First-principles data

According to HSE06, ScV2Ga4 (I4/mmm) has an atomic volume of 15.3 Å3/atom. At the PET-OMat-S (machine-learned potential) level, BeAg2SiS4 (I-4) shows an atomic volume of 19.4 Å3/atom. According to EAM (force field), MgCuAl (Imma) has an atomic volume of 16.8 Å3/atom. Experiment gives InCuS2 (I-42d) a volume of 21.20 Å³/atom (diffraction). According to LDA, InCuS2 (P3m1) has an atomic volume of 18.3 Å3/atom.